Relaxed structures from a DFT study of Se on O's site in PbZrO3 (Pbam)

They can include metastable forms and reference structures, such as a clean host or a free molecule. Learned potentials proposed many of the starting structures, and made any amorphous part.

A periodic cell (O95Pb32SeZr32, charge +4), relaxed in r2SCAN:
160
Lattice="0 11.8259 -8.2202 0 -11.8259 -8.2202 -11.8314 0 -8.2202" pbc="T T T"
O -8.821 -0.03 -22.446
O -11.767 0.059 -22.225
O -10.494 4.292 -20.581
O -10.471 -1.812 -20.539
Pb -10.649 1.445 -20.394
O -11.788 0.03 -18.868
O -5.893 0.002 -18.84
O -8.899 0.043 -18.681
Zr -10.25 -1.479 -18.471
Zr -7.429 1.438 -18.498
Zr -10.315 4.442 -18.476
O -11.785 5.948 -18.488
O -8.623 3.151 -18.435
O -11.678 -8.999 -18.268
O -11.648 2.826 -18.293
O -5.747 2.804 -18.318
O -9.025 -3.068 -18.211
O -6.092 -2.841 -18.242
Pb -10.595 -10.378 -16.557
Pb -4.689 1.545 -16.477
O -10.278 -7.049 -16.399
O -7.674 -4.786 -16.428
Pb -10.043 -4.448 -16.368
Pb -7.136 -1.587 -16.391
O -4.687 -1.166 -16.427
O -10.671 -1.097 -16.437
O -1.176 1.097 -16.435
O -7.091 1.24 -16.43
Pb -10.6 1.508 -16.419
Pb -7.584 4.437 -16.399
O -9.99 4.692 -16.417
O -7.679 6.975 -16.427
Pb -10.076 7.412 -16.397
O -8.944 -2.958 -14.724
O -9.022 8.749 -14.658
O -11.777 -8.831 -14.609
O -8.619 -8.772 -14.619
O -6.086 -2.846 -14.606
O -11.583 2.757 -14.579
O -2.55 3.252 -14.622
O -3.15 -3.111 -14.518
O -5.541 2.714 -14.518
O -8.557 3.184 -14.497
Zr -10.075 -7.527 -14.394
Zr -4.554 -7.364 -14.365
Zr -7.373 -4.434 -14.371
Zr -10.279 -1.473 -14.362
Zr -4.368 -1.477 -14.385
Zr -1.451 1.338 -14.354
Zr -7.44 1.451 -14.376
Zr -10.392 4.439 -14.372
Zr -4.527 4.488 -14.362
Zr -7.339 7.401 -14.37
Zr -10.255 10.35 -14.363
O -6.005 -5.95 -14.218
O -8.922 0.083 -14.242
O -3.031 0.099 -14.227
O -5.982 5.845 -14.239
O -2.794 5.777 -14.156
O -9.14 -5.718 -14.147
O -2.969 -5.918 -14.045
O -5.954 -0.046 -14.003
O -8.934 5.966 -14.001
Pb -4.104 -4.375 -12.397
Pb -7.051 -1.472 -12.36
Pb -10.648 1.493 -12.37
Pb -4.726 1.511 -12.438
Pb -7.685 4.39 -12.428
O -7.157 -9.956 -12.327
O -4.413 -7.714 -12.332
O -7.621 -4.098 -12.322
O -1.653 -4.101 -12.317
O -4.611 -1.85 -12.317
O -10.43 -1.832 -12.313
O -7.202 1.842 -12.301
O -1.354 1.816 -12.293
O -10.188 4.074 -12.317
O -4.348 4.094 -12.3
Pb -10.02 7.342 -12.311
O -7.548 7.739 -12.314
O -4.617 9.924 -12.316
Pb -7.081 10.296 -12.291
Pb -4.702 -10.287 -12.248
Pb -10.048 -4.489 -12.244
Pb -1.119 -1.537 -12.24
Pb -7.414 -7.411 -12.066
Pb -4.12 7.449 -12.073
Pb -1.455 4.298 -11.561
O -8.892 -5.896 -10.644
O -11.814 -0.015 -10.643
O -5.908 -0.013 -10.604
O -8.905 5.937 -10.593
O -6.037 -6.023 -10.465
O -2.968 -5.922 -10.469
O -0.038 -5.948 -10.417
O -2.849 -0.15 -10.359
O -2.993 5.939 -10.44
Zr -4.489 -7.401 -10.252
Zr -7.356 -4.43 -10.259
Zr -1.397 -4.384 -10.288
Zr -10.264 -1.476 -10.275
Zr -4.401 -1.479 -10.255
O -8.918 0.057 -10.329
Zr -7.421 1.439 -10.259
Zr -10.319 4.435 -10.257
Zr -4.486 4.426 -10.289
O -5.939 5.884 -10.301
Zr -7.352 7.378 -10.253
Zr -4.39 10.369 -10.257
O -2.885 -8.865 -10.175
Zr -1.557 1.381 -10.242
Zr -1.386 7.399 -10.238
O -3.188 8.67 -10.154
O -0.215 -2.731 -10.121
O -9.052 -3.11 -9.971
O -3.146 -3.125 -10.043
O -6.042 -2.907 -9.998
O -8.692 3.083 -9.95
O -0.198 9.044 -10.045
O -5.831 2.909 -9.862
O -2.853 2.978 -9.932
Pb -1.502 -7.3 -8.921
Pb -4.192 -4.462 -8.404
Pb -7.37 4.368 -8.389
O -4.32 -7.165 -8.206
O -1.67 -4.728 -8.212
Pb -7.146 -1.516 -8.209
Pb -1.197 -1.45 -8.24
O -4.739 -1.166 -8.2
O -10.668 -1.111 -8.207
O -7.077 1.07 -8.194
O -1.128 1.1 -8.199
Pb -4.684 1.527 -8.221
O -4.162 4.768 -8.177
O -1.765 7.143 -8.19
Pb -4.173 7.367 -8.232
Pb -1.182 10.284 -8.214
Pb -1.794 4.428 -8.08
O -5.715 2.808 -6.472
O -3.182 -3.081 -6.411
O -0.083 -2.927 -6.381
O -6.119 -2.816 -6.383
O -0.148 8.999 -6.371
O -2.719 3.127 -6.296
Zr -1.615 -4.19 -6.199
Zr -1.402 7.403 -6.159
Se -1.307 -7.316 -6.106
Zr -4.437 -1.422 -6.143
Zr -7.381 1.4 -6.137
Zr -1.528 1.416 -6.135
O -2.958 -0.016 -6.009
O -0.079 5.816 -5.995
O -0.031 -0.057 -5.768
O -5.895 -0.01 -5.751
Pb -1.772 4.395 -4.314
O -1.6 -4.257 -4.121
O -1.293 1.8 -4.113
Pb -1.14 -1.41 -4.018
O -2.891 -0.092 -2.254
Zr -1.535 1.427 -2.066

A periodic cell (O47Pb16SeZr16, charge +6), relaxed in HSE06 with forces of up to 0.14 eV/Å left:
80
Lattice="-5.9157 0 8.2202 5.9157 0 8.2202 0 11.8259 0" pbc="T T T"
O -0.041 8.898 1.917
Zr -1.46 1.315 2.119
O -0.06 3.143 2.124
Se -1.314 4.467 2.253
O -0.012 11.807 2.453
O 1.681 4.396 4.036
O -1.631 7.522 4.042
Pb 1.82 7.47 3.982
O -1.612 1.827 4.136
O 1.384 10.015 4.103
Pb -1.015 10.285 4.078
Pb 1.349 1.373 4.323
Pb -1.931 4.326 4.788
O -0.07 11.739 5.727
O -3.087 5.916 5.865
O 2.831 0.152 5.965
O -0.361 5.564 5.985
O 0.263 2.697 6.126
O 3.198 3.178 6.141
Zr 1.391 4.413 6.055
Zr -1.43 7.433 6.124
Zr -4.338 10.359 6.116
Zr -1.491 1.386 6.162
Zr 4.428 1.453 6.184
O 2.791 6.014 6.235
O -3.058 8.738 6.187
Zr 1.567 10.378 6.174
O -3.123 0.173 6.253
O -2.662 3.205 6.42
O 0.007 8.811 6.369
O 2.904 8.85 6.439
Pb 4.152 4.731 7.658
Pb -4.582 1.32 8.027
Pb 1.701 7.51 7.986
Pb 4.798 10.398 8.038
O 4.773 1.2 8.243
O -1.065 1.26 8.212
Pb 1.27 1.632 8.219
O 1.405 4.458 8.195
Pb -1.272 4.601 8.23
O -1.679 7.062 8.174
O 4.381 7.136 8.21
O -4.719 10.681 8.209
O 1.184 10.687 8.187
O -4.553 4.725 8.26
Pb -4.105 7.399 8.344
Pb -1.138 10.29 8.312
O -3.032 8.828 10.023
O 2.783 8.826 9.998
O -0.119 8.944 10.026
O -2.589 3.155 10.095
O 3.381 3.301 10.11
O 0.385 2.721 10.231
Zr -4.129 4.309 10.207
Zr 4.31 7.669 10.181
O -2.971 0.07 10.34
O 2.857 0.153 10.33
Zr -1.449 1.4 10.26
Zr 1.383 4.512 10.287
O -0.144 5.787 10.344
O -3.265 6.139 10.299
Zr -1.394 7.432 10.261
Zr -4.315 10.376 10.258
Zr 1.526 10.449 10.253
O 3.09 5.792 10.384
O -0.101 11.697 10.554
Pb 1.286 1.659 12.3
O -1.318 1.775 12.326
O -1.762 7.579 12.303
O 1.367 10.075 12.306
Pb -1.118 10.423 12.317
O 1.724 4.098 12.356
Pb -1.645 4.207 12.366
Pb 1.812 7.543 12.493
O -0.267 5.712 14.226
O -0.145 11.667 14.192
Zr -1.414 7.492 14.347
O 0.259 2.719 14.477
Zr 1.307 4.46 14.5
O -0.031 8.904 14.488

A periodic cell (O47Pb16SeZr16, charge +5, net moment 1 μB), relaxed in HSE06 with forces of up to 0.15 eV/Å left:
80
Lattice="-5.9157 0 8.2202 5.9157 0 8.2202 0 11.8259 0" pbc="T T T"
O -0.023 8.873 1.875
O -0.046 3.103 1.965
Zr -1.492 1.288 2.105
Se -1.285 4.439 2.079
O 0.002 11.82 2.387
O 1.315 4.579 4.014
O -1.41 1.713 4.121
Pb 1.829 7.29 4.102
O -1.619 7.574 4.082
O 1.342 10.074 4.121
Pb 1.181 1.327 4.241
Pb -1.029 10.287 4.225
Pb -1.463 4.291 4.854
O 0.026 0.022 5.791
O 2.933 0.044 5.93
O -3.023 5.933 5.931
Zr 4.382 1.443 6.135
Zr 1.516 4.409 6.063
O 2.837 6.033 6.14
Zr -4.338 10.341 6.135
Zr -1.55 1.393 6.195
O 0.042 2.939 6.162
O 3.072 3.081 6.191
O -0.14 5.821 6.162
Zr -1.405 7.442 6.178
O -3.123 8.695 6.244
Zr 1.589 10.358 6.198
O -2.958 11.811 6.206
O -2.869 3.034 6.304
Zr -4.403 4.423 6.269
O -0.138 9.015 6.328
O 2.859 8.8 6.437
Pb 4.47 4.563 7.52
Pb -4.743 1.326 8.007
Pb 1.823 7.304 7.999
Pb 4.799 10.34 8.125
O -1.091 1.209 8.233
O 4.714 1.186 8.23
Pb 1.258 1.517 8.245
O 1.359 4.59 8.204
O -1.672 7.116 8.22
O 4.306 7.138 8.23
O -4.718 10.675 8.228
O 1.174 10.746 8.212
Pb -1.113 4.661 8.252
O -4.556 4.763 8.303
Pb -4.103 7.378 8.343
Pb -1.176 10.303 8.267
O -2.98 8.87 10.007
O 2.858 8.893 10.021
O -0.109 8.984 10.07
O 0.409 2.711 10.156
O -2.57 3.172 10.175
O 3.339 3.282 10.175
Zr 4.316 7.666 10.223
O 2.772 0.21 10.328
Zr -1.486 1.41 10.272
Zr -4.094 4.341 10.254
Zr 1.439 4.514 10.282
O -0.204 5.735 10.326
Zr -1.407 7.48 10.281
Zr -4.315 10.351 10.288
Zr 1.501 10.406 10.277
O -2.976 0.075 10.427
O 3.058 5.835 10.423
O -3.237 6.165 10.365
O -0.062 11.766 10.645
Pb 1.226 1.554 12.228
O -1.198 1.837 12.328
Pb -1.165 4.34 12.295
O -1.713 7.591 12.325
O 1.352 10.076 12.328
Pb -1.117 10.413 12.344
O 1.247 4.224 12.351
Pb 1.87 7.408 12.562
O 0.023 0.03 14.18
O -0.144 5.826 14.269
Zr -1.395 7.489 14.37
O -0.126 9.018 14.541
O 0.033 2.946 14.64

A periodic cell (O47Pb16SeZr16, charge +4), relaxed in HSE06 with forces of up to 0.18 eV/Å left:
80
Lattice="-5.9157 0 8.2202 5.9157 0 8.2202 0 11.8259 0" pbc="T T T"
O -0.246 9.044 1.751
O 0.23 2.796 1.876
O 0.019 11.81 2.484
Se 0.049 6.248 3.832
Pb 1.105 1.51 3.961
O 1.322 4.423 4.036
O -1.279 7.619 4.022
Pb -1.173 10.375 3.986
O -1.326 1.788 4.108
Pb -1.966 4.106 4.109
Pb 2.158 7.781 4.085
O 1.291 9.835 4.097
O -0.021 11.769 5.726
O -3.004 5.938 5.824
O 2.916 5.992 5.763
O -3.002 0.024 5.989
O 2.946 11.814 5.975
Zr 4.339 1.46 6.098
Zr 1.474 4.467 6.149
Zr -4.348 10.318 6.093
Zr -1.547 1.378 6.164
O 3.152 3.166 6.211
Zr -1.515 7.369 6.217
O 2.749 8.68 6.182
Zr 1.505 10.427 6.17
O -2.778 3.094 6.324
O -3.07 8.745 6.282
O 0.107 2.935 6.481
O -0.093 8.84 6.53
O -0.028 5.871 6.677
Pb 1.423 7.431 7.914
Pb -1.393 4.292 7.982
Pb -4.75 1.498 8.114
Pb 4.756 10.35 8.095
O -1.18 1.148 8.189
O 4.711 1.227 8.188
Pb 1.173 1.585 8.228
Pb 4.181 4.318 8.243
O 1.882 4.646 8.212
O -4.434 4.847 8.232
O 4.377 6.965 8.188
O -1.864 7.189 8.236
Pb -1.186 10.227 8.229
O -4.713 10.644 8.186
O 1.189 10.663 8.18
Pb -4.187 7.407 8.306
O 0.155 2.879 9.932
O 2.751 8.803 10.045
O -0.183 8.971 9.969
O -2.774 3.028 10.086
Zr 4.217 7.57 10.103
Zr 4.375 1.438 10.233
O 3.168 3.082 10.151
Zr -4.222 4.291 10.19
Zr 1.447 4.438 10.232
Zr -1.388 7.333 10.212
O -3.193 8.705 10.235
Zr -4.406 10.384 10.204
Zr -1.518 1.405 10.261
Zr 1.504 10.416 10.259
O -3.002 0.013 10.418
O 0.05 5.932 10.436
O 3.011 11.783 10.399
O -0.004 0.004 10.565
O 2.999 5.94 10.611
O -3.003 5.966 10.569
O -1.271 1.796 12.299
O 1.583 4.135 12.31
Pb 1.61 7.142 12.323
O -1.609 7.737 12.296
O 1.272 10.047 12.296
Pb -1.114 10.386 12.341
Pb 1.127 1.485 12.411
Pb -1.626 4.516 12.462
O -0.044 5.865 13.994
O -0.023 11.819 14.072
Zr 1.427 4.433 14.435
Zr -1.384 7.362 14.432
O 0.183 2.814 14.527
O -0.164 8.974 14.563

A periodic cell (O47Pb16SeZr16, charge +3, net moment 1 μB), relaxed in HSE06 with forces of up to 0.12 eV/Å left:
80
Lattice="-5.9157 0 8.2202 5.9157 0 8.2202 0 11.8259 0" pbc="T T T"
O -0.211 9.018 1.802
O 0.223 2.793 1.853
O -0.009 11.825 2.43
Se -0.056 5.991 3.786
Pb 1.095 1.489 3.967
O 1.322 4.342 4.026
O -1.323 7.508 4.01
Pb -1.101 10.373 3.989
O -1.323 1.775 4.106
Pb -2.065 4.055 4.111
Pb 2.093 7.745 4.095
O 1.306 10.038 4.097
O -2.995 5.913 5.83
O 2.946 5.965 5.829
O -0.029 11.798 5.777
O -3.012 0.024 5.99
O 2.947 0.027 5.996
Zr 4.346 1.485 6.098
Zr -4.346 10.313 6.098
Zr -1.552 1.378 6.175
O 3.138 3.16 6.215
Zr 1.472 4.476 6.157
Zr -1.495 7.348 6.193
Zr 1.546 10.43 6.166
O -2.807 3.079 6.338
O -3.06 8.742 6.289
O 2.834 8.767 6.334
O 0.095 2.944 6.482
O -0.069 8.844 6.486
O -0.007 5.895 6.666
Pb -1.405 4.314 7.997
Pb 1.433 7.463 7.95
Pb -4.746 1.489 8.141
Pb 4.762 10.341 8.125
O -1.183 1.134 8.195
O 4.7 1.222 8.18
Pb 1.172 1.576 8.195
Pb 4.173 4.357 8.237
O 1.865 4.634 8.209
O -4.451 4.859 8.234
O 4.418 6.94 8.215
O -1.841 7.178 8.22
Pb -1.178 10.223 8.194
O -4.709 10.658 8.183
O 1.177 10.698 8.19
Pb -4.161 7.454 8.283
O 0.132 2.888 9.898
O -0.158 8.969 9.94
O -2.777 3.021 10.022
O 2.773 8.818 10.013
Zr 4.224 7.558 10.122
O -3.129 8.77 10.144
Zr 4.365 1.441 10.218
O 3.142 3.082 10.163
Zr -4.223 4.287 10.171
Zr 1.423 4.445 10.22
Zr -1.408 7.358 10.23
Zr -4.369 10.39 10.219
Zr -1.506 1.419 10.264
Zr 1.505 10.414 10.253
O -3.001 0.046 10.403
O 0.025 5.928 10.397
O 2.992 11.796 10.392
O -2.992 5.947 10.546
O -0.002 0.007 10.609
O 2.946 5.94 10.579
O -1.266 1.838 12.294
O 1.506 4.151 12.309
Pb 1.589 7.145 12.324
O -1.492 7.696 12.311
O 1.266 10.013 12.295
Pb -1.11 10.353 12.346
Pb 1.124 1.457 12.417
Pb -1.596 4.567 12.461
O -0.041 5.866 14.033
O -0.024 11.817 14.034
Zr -1.395 7.388 14.433
Zr 1.408 4.439 14.451
O 0.176 2.816 14.552
O -0.135 8.976 14.6

A periodic cell (O47Pb16SeZr16, charge +2), relaxed in HSE06 with forces of up to 0.14 eV/Å left:
80
Lattice="-5.9157 0 8.2202 5.9157 0 8.2202 0 11.8259 0" pbc="T T T"
O 0.145 2.906 1.841
O -0.429 9.191 1.875
O 0.113 0.057 2.424
Se 0.372 6.307 3.07
Pb -1.25 10.404 4.021
O -1.347 1.747 4.125
O 1.888 3.907 4.13
O -1.946 7.905 4.142
O 1.306 9.859 4.095
Pb 1.172 1.444 4.187
Pb -1.877 4.396 4.182
Pb 2.11 7.781 4.199
O 2.877 6.01 5.706
O 0.009 11.799 5.78
O -2.932 5.857 5.873
O 2.909 0.027 6.023
O -2.984 0.009 6.076
Zr 1.45 4.459 6.117
Zr -1.479 7.408 6.118
O 2.701 8.691 6.097
Zr -1.546 1.447 6.187
Zr 4.347 1.47 6.163
O -0.028 5.906 6.243
Zr -4.394 10.366 6.17
Zr 1.458 10.418 6.206
O 0.203 2.836 6.367
O -2.793 3.049 6.412
O -3.22 8.711 6.427
O -0.19 8.961 6.389
O 3.202 3.14 6.459
Pb -1.669 4.45 8.137
Pb 1.509 7.253 8.095
O -1.105 1.068 8.21
O 4.742 1.133 8.221
Pb -4.724 1.523 8.171
Pb 1.206 1.636 8.223
O -4.185 4.761 8.249
O 1.819 4.779 8.18
O -1.805 7.19 8.207
O 4.096 7.205 8.213
Pb -1.251 10.243 8.223
Pb 4.687 10.4 8.172
O -4.768 10.586 8.231
O 1.182 10.622 8.217
Pb 4.16 4.356 8.349
Pb -4.182 7.42 8.259
O -2.812 2.825 9.832
O 0.134 2.924 9.98
O 3.083 2.99 10.006
O 2.479 8.631 10.098
O -0.314 9.104 10.105
O 0.256 6.108 10.213
Zr -1.377 7.317 10.217
Zr 4.165 7.618 10.244
O -3.265 8.597 10.219
Zr -1.468 1.383 10.268
Zr 4.408 1.461 10.3
Zr -4.183 4.183 10.265
Zr 1.463 4.455 10.282
Zr -4.414 10.387 10.254
Zr 1.498 10.422 10.26
O -2.843 11.67 10.391
O 3.099 11.68 10.373
O -2.592 5.609 10.47
O 3.215 5.754 10.531
O 0.091 0.046 10.68
O -1.338 1.81 12.322
O 1.607 4.16 12.326
O -1.641 7.666 12.293
O 1.353 9.993 12.338
Pb -1.141 10.344 12.285
Pb 1.672 7.556 12.434
Pb 1.132 1.53 12.487
Pb -1.702 4.452 12.474
O -0.006 0.005 14.058
O -0.051 5.88 14.324
Zr 1.424 4.464 14.432
Zr -1.392 7.372 14.463
O -0.2 8.983 14.527
O 0.219 2.789 14.559

A periodic cell (O47Pb16SeZr16, charge +1, net moment 1 μB), relaxed in HSE06 with forces of up to 0.12 eV/Å left:
80
Lattice="-5.9157 0 8.2202 5.9157 0 8.2202 0 11.8259 0" pbc="T T T"
O 0.205 2.832 1.827
O -0.41 9.185 1.891
O 0.09 0.049 2.413
Se 0.224 6.137 2.661
O -1.32 1.74 4.127
O 1.876 3.94 4.128
Pb -1.873 4.434 4.135
O -1.88 7.899 4.129
O 1.336 9.977 4.112
Pb -1.197 10.433 4.053
Pb 1.151 1.398 4.178
Pb 1.958 7.671 4.248
O -2.946 5.888 5.828
O 2.96 5.928 5.821
O 0.016 11.816 5.793
O -2.973 0.011 6.066
O 2.921 0.032 6.053
Zr 1.446 4.455 6.118
O -0.002 5.92 6.07
Zr -1.465 7.415 6.119
Zr -1.54 1.456 6.191
Zr 4.354 1.471 6.16
Zr -4.377 10.354 6.158
Zr 1.499 10.4 6.21
O 2.738 8.722 6.253
O 0.206 2.829 6.38
O -2.785 3.053 6.406
O -3.184 8.728 6.414
O -0.165 8.966 6.374
O 3.191 3.119 6.474
Pb 1.563 7.325 8.113
O -1.09 1.054 8.211
O 4.737 1.143 8.224
Pb -4.718 1.487 8.175
Pb 1.212 1.624 8.213
Pb -1.679 4.441 8.161
O -4.107 4.748 8.239
O 1.781 4.765 8.196
O -1.777 7.146 8.199
O 4.071 7.174 8.237
Pb -1.249 10.264 8.215
Pb 4.71 10.405 8.157
O -4.763 10.604 8.225
O 1.147 10.652 8.229
Pb 4.132 4.386 8.298
Pb -4.185 7.394 8.25
O -2.762 2.819 9.767
O 0.145 2.893 9.997
O 2.451 8.668 10.033
O 3.128 3.059 10.05
O -0.346 9.12 10.126
O -3.272 8.602 10.156
Zr -1.458 1.376 10.282
Zr 4.41 1.477 10.296
Zr -4.153 4.131 10.27
Zr 1.427 4.474 10.293
O 0.188 6.091 10.278
Zr -1.418 7.338 10.251
Zr 4.143 7.667 10.252
Zr -4.398 10.36 10.264
Zr 1.492 10.449 10.272
O -2.843 11.672 10.378
O 3.071 11.725 10.384
O -2.616 5.612 10.502
O 3.047 5.858 10.617
O 0.082 0.053 10.701
O -1.348 1.824 12.326
O 1.55 4.149 12.342
O -1.625 7.658 12.333
O 1.34 9.992 12.335
Pb -1.129 10.282 12.291
Pb 1.694 7.449 12.425
Pb 1.13 1.536 12.481
Pb -1.691 4.499 12.49
O 0.003 0.015 14.072
Zr 1.436 4.451 14.435
O -0.013 5.907 14.351
Zr -1.404 7.387 14.464
O 0.21 2.802 14.575
O -0.189 8.997 14.554

A periodic cell (O47Pb16SeZr16), relaxed in HSE06 with forces of up to 0.14 eV/Å left:
80
Lattice="-5.9157 0 8.2202 5.9157 0 8.2202 0 11.8259 0" pbc="T T T"
O 0.369 2.679 1.864
O -0.359 9.137 1.859
Se 0.002 5.905 2.236
O 0 11.822 2.418
Pb -1.821 4.423 4.031
Pb 1.821 7.391 4.027
Pb 1.158 1.384 4.097
O -1.296 1.778 4.108
O 1.811 3.953 4.121
O -1.807 7.869 4.122
O 1.3 10.043 4.109
Pb -1.154 10.438 4.1
O -2.981 5.934 5.822
O 2.988 5.885 5.822
O 0.001 11.823 5.799
O 0.003 5.912 5.997
Zr 4.36 1.474 6.142
Zr 1.453 4.421 6.12
Zr -1.448 7.399 6.121
Zr -4.357 10.349 6.143
O -2.948 11.823 6.063
O 2.955 11.821 6.062
Zr -1.527 1.455 6.162
Zr 1.531 10.367 6.162
O 0.171 2.848 6.401
O -2.771 3.063 6.375
O 3.134 3.062 6.419
O -3.137 8.753 6.418
O 2.772 8.756 6.379
O -0.171 8.977 6.401
Pb -4.719 1.434 8.119
Pb -1.625 4.408 8.055
Pb 1.629 7.417 8.06
Pb 4.723 10.387 8.122
O -1.116 1.108 8.208
O 4.752 1.181 8.221
Pb 1.223 1.569 8.173
Pb 4.18 4.468 8.224
O -3.999 4.706 8.222
O 1.778 4.731 8.206
O -1.775 7.09 8.206
O 4.002 7.112 8.223
Pb -4.176 7.359 8.226
Pb -1.218 10.252 8.175
O -4.747 10.643 8.22
O 1.118 10.715 8.207
O -2.533 3.037 9.89
O 2.545 8.793 9.886
O 0.3 2.752 10.081
O 3.265 3.195 10.133
O -3.258 8.629 10.132
O -0.291 9.066 10.076
Zr -1.476 1.36 10.262
Zr 4.417 1.483 10.27
Zr -4.139 4.129 10.268
Zr 1.418 4.47 10.268
O -0.002 5.907 10.338
Zr -1.413 7.354 10.268
Zr 4.143 7.692 10.27
Zr -4.415 10.338 10.271
Zr 1.478 10.462 10.263
O 2.964 0.036 10.372
O -2.965 11.79 10.372
O -2.821 5.815 10.717
O 2.82 6.011 10.714
O 0 11.823 10.69
Pb 1.107 1.584 12.349
O -1.325 1.806 12.323
O 1.328 10.015 12.322
O 1.535 4.136 12.351
Pb -1.68 4.521 12.445
O -1.531 7.686 12.351
Pb -1.104 10.243 12.357
Pb 1.686 7.303 12.451
O 0.002 11.824 14.097
Zr 1.439 4.426 14.424
O 0.003 5.912 14.378
Zr -1.438 7.396 14.424
O 0.187 2.822 14.591
O -0.186 9.002 14.591

A periodic cell (O47Pb16SeZr16, charge -1, net moment 1 μB), relaxed in HSE06 with forces of up to 0.22 eV/Å left:
80
Lattice="-5.9157 0 8.2202 5.9157 0 8.2202 0 11.8259 0" pbc="T T T"
O 0.394 2.633 1.849
O -0.234 9.041 1.802
Se -0.159 5.769 2.247
O -0.049 11.778 2.39
Pb 1.157 1.343 4.037
Pb 1.821 7.314 4.047
O -1.29 1.783 4.09
O 1.792 3.957 4.105
O -1.841 7.822 4.122
O 1.291 10.055 4.11
Pb -1.158 10.446 4.2
Pb -1.615 4.299 4.258
O 0.004 0.014 5.774
O -2.949 5.888 5.829
O 2.976 5.869 5.851
O 3.007 11.758 6.029
Zr 4.352 1.47 6.142
Zr 1.411 4.408 6.064
O 0.088 6.054 6.105
Zr -1.461 7.393 6.139
O -2.862 11.72 6.05
Zr -1.521 1.46 6.195
O -2.899 2.955 6.212
Zr -4.458 4.401 6.216
Zr 4.445 7.351 6.218
Zr -4.35 10.339 6.162
Zr 1.539 10.338 6.178
O 2.771 8.754 6.296
O -0.276 9.066 6.335
O 3.031 2.973 6.447
O -3.214 8.677 6.413
O 0.138 2.832 6.509
Pb -4.748 1.424 8.112
Pb 4.159 4.426 8.111
O -1.212 1.096 8.229
O 4.744 1.138 8.213
Pb 1.294 1.625 8.214
O -3.978 4.665 8.238
O 1.72 4.754 8.189
O -1.774 7.07 8.203
Pb 1.637 7.236 8.193
O 4.018 7.153 8.219
Pb -1.218 10.264 8.171
Pb 4.701 10.33 8.183
O -4.717 10.643 8.212
O 1.072 10.717 8.2
Pb -1.436 4.547 8.278
Pb -4.208 7.273 8.301
O 2.801 9.082 9.783
O 3.198 3.12 9.947
O -0.164 8.963 10.048
O 0.334 2.738 10.064
O -2.43 3.149 10.054
O -3.16 8.688 10.137
O -0.21 5.688 10.193
Zr -1.489 1.356 10.255
Zr 4.383 1.457 10.258
Zr -4.153 4.14 10.262
Zr 1.544 4.459 10.339
Zr -1.419 7.365 10.282
Zr 4.133 7.719 10.289
Zr -4.413 10.316 10.28
Zr 1.445 10.442 10.275
O -3.035 0.049 10.405
O 2.857 0.133 10.411
O 2.525 6.301 10.455
O -2.952 5.906 10.638
O -0.039 0.002 10.728
Pb 1.127 1.539 12.289
O -1.299 1.865 12.339
Pb -1.524 4.441 12.279
O -1.491 7.616 12.338
O 1.333 9.994 12.324
O 1.153 4.284 12.36
Pb -1.128 10.229 12.506
Pb 1.659 7.285 12.565
O 0.048 0.032 14.051
O 0.066 5.982 14.5
O -0.243 9.047 14.537
O 0.086 2.889 14.692

A periodic cell (O47Pb16SeZr16, charge -2), relaxed in HSE06:
80
Lattice="-5.9157 0 8.2202 5.9157 0 8.2202 0 11.8259 0" pbc="T T T"
O 0.065 2.904 1.555
O -0.331 9.155 1.895
Zr -1.46 1.522 2.056
Se -0.024 5.846 2.215
O 0.12 0.111 2.34
Pb 1.268 1.436 4.148
O -1.212 1.809 4.102
O 1.668 3.949 4.11
Pb 1.785 7.301 4.066
O -1.801 7.897 4.134
O 1.305 10.114 4.125
Pb -1.122 10.451 4.144
Pb -1.652 4.442 4.296
O -2.976 5.939 5.766
O -0.033 5.901 5.838
O 2.866 6.013 5.911
O -0.038 11.806 5.904
O -2.906 11.778 6.017
O 2.969 11.821 6.029
Zr 1.515 4.43 6.137
Zr -4.375 10.357 6.139
Zr -1.54 1.481 6.166
Zr 4.36 1.496 6.176
O -2.868 3.005 6.168
Zr -4.449 4.409 6.218
Zr -1.428 7.397 6.158
Zr 1.537 10.381 6.184
O 0.142 2.861 6.42
O -3.166 8.716 6.389
O 2.81 8.82 6.431
O -0.161 8.971 6.367
O 3.024 2.984 6.465
Pb 1.733 7.387 8.026
Pb 4.724 10.343 8.123
O 4.647 1.109 8.21
O -1.263 1.228 8.243
Pb -4.753 1.461 8.206
Pb 1.231 1.653 8.172
O -3.943 4.598 8.248
O 1.711 4.739 8.214
O -1.742 7.108 8.219
O 4.046 7.185 8.237
Pb -4.194 7.333 8.239
Pb -1.224 10.373 8.204
O -4.696 10.611 8.231
O 1.11 10.734 8.23
Pb 4.407 4.369 8.297
Pb -1.397 4.451 8.506
O 2.588 8.865 9.876
O 0.247 2.825 10.025
O 3.181 3.164 10.114
O -3.247 8.63 10.114
O -0.32 9.129 10.135
O -3.46 2.118 10.24
Zr -1.531 1.508 10.284
Zr -4.053 4.061 10.26
Zr 1.557 4.489 10.286
O -0.155 5.791 10.289
Zr -1.463 7.43 10.289
Zr 4.158 7.718 10.288
Zr -4.36 10.363 10.28
Zr 1.498 10.512 10.287
O 2.982 0.055 10.426
O -2.679 11.471 10.445
O 0.017 0.088 10.692
O -2.936 5.936 10.709
O 2.754 6.108 10.675
Pb -1.45 4.458 12.003
Pb -1.219 10.35 12.199
O -1.288 1.832 12.347
O 1.39 4.199 12.348
O 1.379 10.063 12.319
Pb 1.138 1.501 12.375
O -1.541 7.718 12.357
Pb 1.718 7.352 12.527
O 0.056 0.067 14.087
Zr -1.412 7.373 14.408
O 0.095 6.002 14.532
O -0.162 8.994 14.636
O 0.072 2.938 14.703
